Calculations on orthorhombic NaZnHI2 [Pmmm] with mBJ yield a calculated smallest direct gap of 2.543 eV.
With HSE06@PBE, we obtain for La2LuAlO6 [C2/m] (+0.8% uniaxial strain along [001]) a calculated smallest direct gap of 6.122 eV.
Calculations on orthorhombic GeSc2Se2Te2 [Imm2] with PBE0 yield a calculated smallest direct gap of 1.749 eV.
With revTPSS, we obtain for cubic NaLaTi2O6 (sodium lanthanum titanate) [Fm-3m] (at 1.5 GPa) a calculated smallest direct gap of 1.915 eV.
Calculations on rhombohedral MoSeTe [R3m] (+2.25% shear strain between [1-100] and [11-20]) with B3LYP yield a calculated smallest direct gap of 2.332 eV.
Calculations on B3 aluminum phosphide (+1% biaxial strain in the (110) plane) with GW (G0W0 from PBE) yield a calculated smallest direct gap of 3.897 eV. In experiments on unstrained AlP (cubic, F-43m), the smallest direct gap is 3.6 eV (4.2 K, at Γ point).
With HSE06+D3(BJ), we obtain for trigonal Lu2O2Se (lutetium oxyselenide) [P-3m1] a calculated smallest direct gap of 3.155 eV.
Calculations on cubic SrCaSn2O6 (strontium calcium tin oxide) [Fm-3m] (at 7.5 GPa) with DFT (PBEsol) yield a calculated smallest direct gap of 2.170 eV.
With optB86b-vdW, we obtain for monoclinic Pb4SOSeTe [Pm] a calculated smallest direct gap of 1.010 eV.
Calculations on monoclinic Ca2GeO4 (calcium orthogermanate) [P21/c] (on the lattice of Ca2SiO4) with PBE0 yield a calculated smallest direct gap of 6.709 eV.
With DFT (PBE), we obtain for monoclinic SnSi11 (tin silicide) [Cm] a calculated smallest direct gap of 0.303 eV.
With DFT-LDA, we obtain for 4H-zinc sulfide (+1.5% shear strain between [11-20] and [1-100]) a calculated smallest direct gap of 2.001 eV. In the lab, unstrained ZnS (4H, P63mc) shows a band gap of 3.85 eV.
Calculations on WZ indium phosphide (+2% uniaxial strain along [0001], other dimensions held) with HSE06@PBE yield a calculated smallest direct gap of 1.095 eV. Experimentally, InP (P63mc) has a band gap of 1.42 eV (nanostructure, 300 K, photoluminescence).
Calculations on trigonal InGa3P3As [P3m1] with WC yield a calculated smallest direct gap of 0.618 eV.
With DFT (PBE), we obtain for tetragonal rutile tin dioxide (at 4 GPa) a calculated smallest direct gap of 0.281 eV. Measurements on SnO2 (P42/mnm) at ambient pressure find a band gap of 3.3 eV (powder, diffuse-reflectance absorption edge).
Calculations on cubic magnesium stannide with r2SCAN meta-GGA (remark: doubtful: the gap is so narrow that the bands may be crossed or inverted) yield a calculated smallest direct gap of 1.978 eV. Measurements on Mg2Sn (Fm-3m) find a smallest direct gap of 1.2 eV.
Calculations on monoclinic ordered Sn0.25Ge0.375Si0.375 [Cm] (+2% uniaxial strain along [100]) with HSE06@PBE yield a calculated smallest direct gap of 0.757 eV.
Calculations on cubic LiH (lithium hydride) [Fm-3m] with PBE+D3(BJ) yield a calculated smallest direct gap of 2.896 eV.
With GLLB-SC, we obtain for Mo2SeTe3 [P-6m2] (+0.5% biaxial strain in the (0001) plane) a calculated smallest direct gap of 0.652 eV.
With r2SCAN meta-GGA, we obtain for trigonal Sc3Ga5BAl3N12 [P31m] (-3% biaxial strain in the (10-10) plane) a calculated smallest direct gap of 2.644 eV.
With r2SCAN meta-GGA, we obtain for Ta2O5 [Pmm2] (+2.25% shear strain between [001] and [100]) a calculated smallest direct gap of 3.145 eV. In experiments on unstrained Ta2O5 (Amm2), the band gap is 4.0 eV (powder, diffuse reflectance).
With DFT-LDA, we obtain for trigonal ordered MoS0.5Te1.5 [P3m1] a calculated smallest direct gap of 0.557 eV.
With r2SCAN+D3(BJ), we obtain for rhombohedral AlGaMgO4 (aluminum gallium magnesium oxide) [R3m] (+2.4% biaxial strain in the (11-20) plane, other dimensions held) a calculated smallest direct gap of 3.280 eV.
Calculations on trigonal Na3ClI2 [P-3m1] (-1.5% biaxial strain in the (0001) plane) with PBE+D3 yield a calculated smallest direct gap of 3.371 eV.